Computed values

Formula	Space group	Case	Theory	Remark	Result	experiment
ordered Sn₀.₅Ge₀.₅Se₂	No. 112	neutral Se monovacancy (V_Se), 24 atoms per supercell, pure elements as reference	r2SCAN	-	E_form 1.5 eV	-
ordered Zr₀.₂Ti₀.₈Fe	No. 123	-	PBEsol	-	average volume per atom 13 Å3/atom	-
TiNbO4	Pmma	-	r2SCAN+D3(BJ)	doubtful: it includes the strain energy of another functional's geometry	formation enthalpy -2.9 eV per atom	-
Y₃PtGa₃Sn₂	No. 189	(10-10) surface plane, thickness t = 18.8 Å	SG4	-	average DOS within approximately ±0.2 eV of the Fermi level 0.410 states/eV per atom	-
ordered Ta₀.₅Nb₀.₅Se₀.₂₅S₂.₇₅	No. 6	-	rev-vdW-DF2	-	formation enthalpy -1.0 eV per atom	-
HfPd₃	-	slab model of the (0001) surface, about 12 Å thick, with nickel in place of the outermost palladium	r2SCAN	doubtful: the average over energy may be far from the value at the Fermi level itself, and can even change the other way	average DOS within approximately ±0.2 eV of the Fermi level 0.465 states/eV per atom	-
tetragonal scheelite bismuth orthovanadate	-	substitutional Ru impurity at the vanadium site (Ru_V), sublattice concentration 1/4	r2SCAN	doubtful: the moment doesn't fit the electron count, so bands are partly filled on this k-mesh	total spin magnetic moment of the cell 1.667 μ_B; largest atomic spin magnetic moment 0.919 μ_B	-
W₂MoS₄Te₂	No. 8	nanosheet, thickness of 2 layers	HSE12s	doubtful	valence band maximum below the vacuum level 4.0 eV	-
Mg₄NiAu₂	No. 166	(10-10) surface plane, thickness t = 5.2 Å	PBEsol	-	work function 3.8 eV	-
Sc₂SiSe	No. 63	(001) surface plane, thickness t = 5.6 Å	HSE06	-	average DOS within approximately ±0.2 eV of the Fermi level 0.537 states/eV per atom	-
ordered GaP₀.₂As₀.₆Sb₀.₂	No. 8	-	PBEsol	-	formation enthalpy -0.3 eV per atom	-
Mg₃Y₃PtCuZn	No. 143	neutral Mg monovacancy (V_Mg), 27 atoms per supercell, pure elements as reference	r2SCAN	-	E_form 1.6 eV	-
BaCuO₆I	No. 149	-	PBEsol	-	largest atomic spin magnetic moment 0.905 μ_B	-
MgCoCrS₄	No. 74	substitutional Al impurity at the Cr site (Al_Cr), sublattice concentration 1/4	r2SCAN+rVV10	-	total spin magnetic moment of the cell 9 μ_B; largest atomic spin magnetic moment 2.843 μ_B	-
Hf₂TiSiO₈	No. 119	substitutional Bi impurity at the Ti site (Bi_Ti), sublattice concentration 1/4	r2SCAN	-	total spin magnetic moment of the cell 1 μ_B; largest atomic spin magnetic moment 0.331 μ_B	-
A15 Nb₃Rh	-	substitutional Zr impurity at the Nb site (Zr_Nb), sublattice concentration 1/24	PBEsol	-	substitution energy -0.1 eV	-
Mg₄IrPdGe₂	No. 187	-	PBEsol	-	bulk elastic modulus 97 GPa	-
Hf3Ti2NbCoSb2	Amm2	-	optB88-vdW	-	formation enthalpy -0.3 eV per atom	-
TiNbW₂N₄	No. 38	neutral N self-interstitial (Nᵢ), 24-atom simulation cell	r2SCAN	-	average DOS within approximately ±0.4 eV of the Fermi level 0.220 states/eV per atom	-
silver aluminum oxide	No. 194	-	AM05	-	calculated electronic band gap 1.5 eV	AgAlO2 (Pna21): band gap 2.95 eV (powder)
Sc₃S₄	No. 2	-	LDA	-	average DOS within approximately ±0.4 eV of the Fermi level 0.308 states/eV per atom	-
ordered inverse spinel zinc orthotitanate	-	substitutional S impurity at the O site (S_O) (next to 1 Ti and 3 Zn), sublattice concentration 1/16	HSE06	-	calculated largest spacing between adjacent energy levels near the Fermi level 3.200 eV; calculated E_gap (HOMO-LUMO) 3.200 eV	undoped Zn2TiO4 (cubic inverse spinel, Fd-3m): optical gap 3.56 eV (direct Tauc plot, phase assigned within multiphase powder, diffuse reflectance Tauc plot)
MgCuAgTiS₄	No. 82	-	AM05	-	average volume per atom 21 Å3/atom	-
antimony(III) sulfide	No. 14	-	HSE06+D3	-	calculated electronic band gap 2.5 eV	Sb2S3 (orthorhombic stibnite, Pnma): band gap 1.7 eV (single crystal, optical absorption)